Formula, Symmetry, Case, experimental value, Functional, Mean atomic volume [Å3/atom]
Fe5Co2, C2/m, -, -, EAM (force field), 11.5
HfSi5Ge6, C2, -, -, DFT-PBEsol, 22.5
Ge2ZrTiO6, R3m, -2.4% uniaxial strain along [0001], -, optB88-vdW, 13.3
NiSn, Pm-3m, -, NiSn (P63/mmc): volume = 18.18 Å³/atom (diffraction), SCAN, 15.6
YAlN2, P4/mmm, -, -, LAK, 12.3
ScTlS2, P63/mmc, +2.4% biaxial strain in the (10-10) plane, -, DFT-PBE, 24.3
ScTaSe2Te2, P3m1, "ε_[11-20] = +2%, uniaxial", -, PBE+D3(BJ), 24.9
CuAsTe2, P-4m2, -, -, SevenNet-0 (machine-learned potential), 28.6
chalcopyrite AgAlTe2, -, (001) in-plane biaxial strain of -0.8%, unstrained AgAlTe2 (I-42d): volume = 29.31 Å³/atom (diffraction), rev-vdW-DF2, 31.1
B2 TiNi, Pm-3m, at 7.5 GPa, TiNi (P21/m) at ambient pressure: volume = 13.68 Å³/atom (diffraction), PET-MAD-S 1.6 (machine-learned potential), 12.7
ZnGeN2, P2_1/c, -, ZnGeN2 (Pna21): volume = 11.40 Å³/atom (diffraction), DFT-PBEsol, 12.1
HfTiZr2S8, C222, -, -, DFT-PBE, 23.3
HfTaSi2, Immm, -, -, DFT-PBEsol, 16.2
PtLiSi, F-43m, (001) in-plane biaxial strain of +1%, -, AM05, 15.5
Ni3TeO6, R3, (0001) in-plane biaxial strain of -3%, unstrained Ni3TeO6 (R3): volume = 10.34 Å³/atom (diffraction), DFT-PBEsol, 9.9
NaCl-type LiH, -, -, volume = 8.16 Å³/atom (diffraction), DFT (LDA), 7.7